First-principles data

compound & symmetry & case & functional & result & experimental value \\
\hline
cubic HgTe & F$\bar{4}$3m, #216 & - & DFT-PBEsol & mean atomic volume 35 Å³/atom & volume = 33.50 Å³/atom (diffraction) \\
orthorhombic VZrSi$_{2}$ & Pmmm, #47 & on the lattice of TiVSi2 & DFT-PBE & transverse sound velocity v$_{t}$ of the polycrystalline aggregate 3.669 km/s; elastic-constant Debye temperature T$_{D}$ 510.8 K & - \\